ZrV2SiC4 (P3m1) by r²SCAN+SOC → density of states within about 0.2 eV of the Fermi level 0.649 states/eV per atom
zirconium disulfide (No. 227) by MACE-MPA-0 (machine-learned potential) → volume 24.3 Å³/atom
Ti2Se3Te (P-6m2), +2.4% uniaxial strain along [0001], other dimensions held by rev-vdW-DF2 → computed band gap 0.00 eV
CuRh2S4 (No. 227), lattice fixed to that of CuRh2Se4 by DFT (PBEsol) → density of states within about 0.4 eV of the Fermi level 0.635 states/eV per atom
2H-tantalum disulfide, uniaxial [1-100] strain of +2.4% by rVV10 → volume 20.1 Å³/atom [measured: unstrained TaS2 (P63/mmc): volume 19.18 Å³/atom (diffraction)]
orthorhombic calcium zirconate (No. 62), under biaxial strain of +1.6% in the (010) plane by hybrid DFT (HSE06) → computed band gap 5.56 eV
ScNbF8 (No. 38) by PET-MAD-S 1.6+D3(BJ) (machine-learned potential) → shear modulus (Hill average) 34.46 GPa, Young's modulus (Hill average) 82.16 GPa, Poisson's ratio (Hill average) 0.192, longitudinal speed of sound in a polycrystal 4.701 km/s, transverse speed of sound in a polycrystal 2.902 km/s, elastic Debye temperature 419.1 K
bismuth oxysulfide (No. 58), under biaxial strain of +1.5% in the (100) plane by rSCAN → hole mass (harmonic mean over directions) 0.874 m_e
L10 NiPt by LDA (VWN) → magnetic moment 0.35 μB/atom [measured: NiPt (disordered, Fm-3m): saturation moment per atom 0.25 μB (disordered, vibrating sample magnetometer)]
SbAlCl6 (C2/m), -1% biaxial strain in the (010) plane by rev-vdW-DF2 → energy relative to the unstrained cell 0.308 meV/atom, mean in-plane stress, positive in tension -0.102 GPa
AuGaTeSe (P4mm) by SevenNet-l3i5 (machine-learned potential) (remark: without LO-TO splitting) → highest zone-center phonon 186 cm-1
Sc2Ti2Ni7Pd5 (No. 121), under biaxial strain of -1.5% in the (001) plane by DFT (r2SCAN) → lattice constant a 5.236 Å, lattice constant c 15.39 Å, density 8.880 g/cm³, mean distance to the nearest neighbour 2.602 Å, shortest distance from Ni to its first shell of neighbours 2.586 Å, longest distance from Ni to its first shell of neighbours 2.735 Å
Bi6Se4S2Te3 (P-1) by PET-MAD-S 1.6+D3(BJ) (machine-learned potential) → lowest optical phonon at the zone centre (negative if imaginary) 42.50 cm⁻¹
C26H12Br4GaS14 (No. 11), under biaxial strain of +1.6% in the (001) plane by r²SCAN+D3(BJ) → lattice constant a 7.112 Å, lattice constant b 35.91 Å, lattice constant c 7.596 Å, density 2.093 g/cm³, mean distance to the nearest neighbour 1.425 Å, shortest distance from Br to its first shell of neighbours 2.333 Å [measured: C26H12Br4GaS14 (P21/m): a = 7.073, b = 35.602, c = 7.661 Å (single crystal, 298.1 K, single-crystal X-ray diffraction, on the paper's own axes)]
InAlO3 (No. 161) by MACE-MPA-0+D3(BJ) (machine-learned potential) → shear modulus (Hill average) 95.71 GPa, Young's modulus (Hill average) 242.5 GPa, elastic constant C11 360.5 GPa, elastic constant C12 156.6 GPa, elastic constant C13 90.44 GPa, elastic constant C33 228.7 GPa
BaBiPS4 (No. 12) by DFT (r2SCAN) → formation energy -0.91 eV/atom
Mg4Sn2STe5 (P3m1) by DFT (LDA) → volume 26.2 Å³/atom
MnFe3Co2Ni2 (Amm2) by MEAM (force field) → shear modulus (Hill average) 57.96 GPa, Young's modulus (Hill average) 157.8 GPa, Poisson's ratio (Hill average) 0.361, longitudinal speed of sound in a polycrystal 5.682 km/s, transverse speed of sound in a polycrystal 2.647 km/s, elastic Debye temperature 393.3 K
C2H4N2S2 (P21/c) by rVV10 (remark: doubtful) → hole mass (harmonic mean over directions) 2.473 m_e
CaLaY2Te4 (No. 10), uniaxial [001] strain of +0.8% by hybrid DFT (HSE06) → computed band gap 0.00 eV
La4PdAg3 (No. 25) by hybrid DFT (HSE06) → formation energy -0.43 eV/atom
SrGaTaO5 (C2/c), +0.75% uniaxial strain along [010] by PET-OMat-S (machine-learned potential) → volume 14.2 Å³/atom
ordered MnGaAl0.5In0.5 (No. 25), Pmm2 ordered phase, 0% dissimilar pairs by hybrid DFT (HSE06) → density of states within about 0.4 eV of the Fermi level 0.326 states/eV per atom, spin polarisation near the Fermi level -5.46 %, largest spin moment on one atom 3.389 μB
Pt3S2Se2Te2 (P3m1) by r²SCAN+D3(BJ) → formation energy -0.41 eV/atom